We ran r²SCAN on Nb4GaC2 in R-3m (under uniaxial strain of -2% in the [11-20] direction) and found that its c is 35.56 Å, its volumetric mass density is 7.756 g/cc, its avg. NN distance rNN is 2.268 Å, its d_min(Ga–first shell) is 2.842 Å, its maximum distance from Ga to its first-shell neighbors is 3.136 Å and its average strain perpendicular to the loading direction is 0.570 %.
We ran HSE06 on BeCd3TeS3 in Amm2 (remark: doubtful: two programs disagree under PBEsol) and found that its c is 11.71 Å.
When NiAu5Ga2Bi2 in P3m1 is calculated with PBEsol (remark: doubtful), the c is 12.19 Å.
We ran PBEsol on Ru4CoAu4 in I4/mmm (biaxial ε∥ = -2.4%, (100) plane) and found that its c is 3.714 Å, its volumetric mass density is 15.93 g/cc, its avg. NN distance rNN is 2.617 Å, its d_min(Co–first shell) is 2.693 Å, its maximum distance from Co to its first-shell neighbors is 3.037 Å and its strain along the (100) plane normal is 3.206 %.
When MnRu2Ga in R-3m (biaxial ε∥ = +0.75%, (10-10) plane) is calculated with r²SCAN, the c is 10.38 Å, the volumetric mass density is 10.16 g/cc, the avg. NN distance rNN is 2.576 Å, the d_min(Ga–first shell) is 2.576 Å, the maximum distance from Ga to its first-shell neighbors is 2.595 Å and the strain along the (10-10) plane normal is -0.459 %.
When Rb2LaReN4 in I-4 is calculated with r²SCAN (remark: doubtful: two programs disagree under PBEsol), the c is 8.513 Å.
We ran PBEsol on ErTi2Ga4 in I4/mmm (+0.5% biaxial strain in the (001) plane) (remark: doubtful: the cell may not be fully relaxed) and found that its c is 5.319 Å, its d_min(Er–first shell) is 2.880 Å, its maximum distance from Er to its first-shell neighbors is 2.880 Å and its strain along the (001) plane normal is -0.871 %. As measured, unstrained ErTi2Ga4 (YbMo2Al4 type, I4/mmm) has a = 6.706, c = 5.47 Å (powder diffraction).
When C12H12CrO6 in R3 is calculated with r2SCAN+D3(BJ) (remark: doubtful: two programs disagree under rVV10), the c is 6.792 Å. As measured, C12H12CrO6 (R3) has a = 12.698, c = 6.858 Å (293 K, diffraction).
When Sr2PdLiAs2 in P-6m2 (+0.5% uniaxial strain along [010]) is calculated with r²SCAN, the c is 8.631 Å, the volumetric mass density is 5.126 g/cc, the avg. NN distance rNN is 2.769 Å, the d_min(As–first shell) is 2.512 Å, the maximum distance from As to its first-shell neighbors is 2.519 Å and the average strain perpendicular to the loading direction is -0.126 %.
We ran r2SCAN+D3(BJ) on gray As in R-3m (under uniaxial strain of +1.5% in the [11-20] direction) (remark: doubtful) and found that its c is 10.55 Å. Experimentally, unstrained As (α (A7), R-3m) has a = 3.76, c = 10.55 Å (hexagonal axes).
We ran HSE06 on Al8PAs5Sb2 in R3m (biaxial ε∥ = -1%, (11-20) plane) and found that its c is 79.34 Å, its volumetric mass density is 3.781 g/cc, its avg. NN distance rNN is 2.450 Å, its d_min(As–first shell) is 2.439 Å, its maximum distance from As to its first-shell neighbors is 2.479 Å and its strain along the (11-20) plane normal is 0.620 %.
We ran PBEsol on rhombohedral Ba2BiTaO6 (under uniaxial strain of -0.8% in the [11-20] direction) (remark: doubtful: the cells may differ in a second way, such as a distortion that only some of them made, so their differences needn't come from the stated change) and found that its c is 14.68 Å, its volumetric mass density is 8.121 g/cc, its avg. NN distance rNN is 2.161 Å, its d_min(Ta–first shell) is 1.995 Å, its maximum distance from Ta to its first-shell neighbors is 1.997 Å and its average strain perpendicular to the loading direction is 0.434 %.
When Sc2FeCo3 in R-3m (biaxial ε∥ = -1.6%, (0001) plane) is calculated with PBEsol (remark: doubtful), the c is 11.54 Å and the strain along the (0001) plane normal is 1.142 %.
We ran r²SCAN on Fe2Ni7 in P-62m (+1.2% biaxial strain in the (10-10) plane) and found that its c is 2.476 Å, its volumetric mass density is 8.754 g/cc, its avg. NN distance rNN is 2.391 Å, its d_min(Fe–first shell) is 2.356 Å, its maximum distance from Fe to its first-shell neighbors is 2.528 Å and its strain along the (10-10) plane normal is -0.950 %.
When AgCuAu3Sn3 in P3m1 (-1.5% biaxial strain in the (10-10) plane) is calculated with r²SCAN, the c is 10.79 Å, the volumetric mass density is 11.03 g/cc, the avg. NN distance rNN is 2.701 Å, the d_min(Ag–first shell) is 2.804 Å, the maximum distance from Ag to its first-shell neighbors is 2.817 Å and the strain along the (10-10) plane normal is 2.321 %.
When Ba2MnO3 in P-3m1 (at 8 GPa) is calculated with HSE06, the c is 8.772 Å, the volumetric mass density is 6.559 g/cc, the avg. NN distance rNN is 2.474 Å, the d_min(O–first shell) is 2.325 Å, the maximum distance from O to its first-shell neighbors is 2.635 Å and the (V − V0)/V0 is -7.208 %.